Simulation summary

Compound; Space group; System; measured; Functional; Remark; Volume [Å³/atom]
RuPd2NiSi4; Pm; -; -; DFT (LDA); -; 13
KU2Te6; Immm; -; -; SevenNet-l3i5 (machine-learned potential); -; 34
Ta3PdAu2Zn6; Cmmm; -; -; DFT (r2SCAN); -; 15
rutile vanadium dioxide; P4_2/mnm; -; volume 9.77 Å³/atom (diffraction); DFT-PBEsol; -; 10
Ta2Si (ditantalum silicide); I4/mcm; +0.8% strain applied along the [100] axis; -; DFT-PBEsol; -; 16
HgCoC4N4Se4; I-4; -; volume 21.00 Å³/atom (213 K, diffraction); PET-OMat-S+D3(BJ) (machine-learned potential); doubtful: it relaxed to a cell whose proportions differ from the given one's by over 8%; 21
In4Ga3P3As4; R3m; at 1.5 GPa; -; DFT (r2SCAN); -; 24
Fe5Al3; Im-3m; +2% biaxial strain parallel to (001); -; PET-OMat-S (machine-learned potential); -; 12
Cu6Hf2TaAs6; P-31m; -1.5% biaxial strain parallel to (11-20); -; DFT-PBEsol; -; 16
Au2BiScSe4; Amm2; -; -; WC; -; 27
CdBe2HgSe4; I-42m; -; -; DFT-PBEsol; -; 22
FeNiSb; P-62m; -; -; WC; not the ground state; 15